DFT results

ordered Na0.5Li0.5Ta0.5Nb0.5O3 (No. 146) was studied in PBE, where its average electron effective mass equals 1.29 m_0.
A sheet of BN (Fmm2) (5 layers) was studied in rev-vdW-DF2 (remark: doubtful), where its average electron effective mass equals 0.53 m_0.
Na2Se3 (No. 36) was studied in vdW-DF-cx, where its average electron effective mass equals 0.34 m_0.
Within LDA, GaBAl2N4 (Pm) is found to have an average electron effective mass of 0.36 m_0.
Within rSCAN, ordered Sn0.25Ge0.25Si0.5O2 (No. 1) is found to have an average electron effective mass of 0.65 m_0.
Within LDA, CdGa2S4 (No. 40) is found to have an average electron effective mass of 0.21 m_0. Experimentally, CdGa2S4 (I-4) has an electron mass of 0.21 m_e (single crystal, along c, 10 K, analysis of measured exciton spectra).
Within LDA, a sheet of Bi3SbTe6 (Cm) (3 layers) is found to have an average electron effective mass of 0.08 m_0.
SrCaZr2Nb4O16 (C2) was studied in LDA, where its average electron effective mass equals 1.14 m_0.
A 2D sheet of ordered W0.5Mo0.5SSe (No. 6) (1 layer) was studied in PBE+D3(BJ) (remark: doubtful), where its average electron effective mass equals 0.49 m_0.
Within PBE+D3(BJ), SnZnSe2 (No. 160) (remark: doubtful) is found to have an average electron effective mass of 0.16 m_0.
Within PBEsol+D3(BJ), ordered Mg0.5Cd0.5In2O4 (No. 216) is found to have an average electron effective mass of 0.20 m_0.
BaSrSi2N4 (Cmc21) was studied in revPBE+D3(BJ) (remark: doubtful), where its average electron effective mass equals 0.45 m_0.
Li2TaNbO6 (R-3) was studied in PBEsol, where its average electron effective mass equals 0.61 m_0.
Bi2Cl5F (No. 139) was studied in PBE, where its average electron effective mass equals 0.17 m_0.
SnGe2Te2Se (No. 1) was studied in PBEsol (remark: doubtful: the gap is so narrow that the bands may be inverted), where its average electron effective mass equals 0.20 m_0.
Within PBEsol+D3, a 2D sheet of ordered InTe0.5Se0.5 (No. 186) (2 layers) is found to have an average electron effective mass of 0.15 m_0.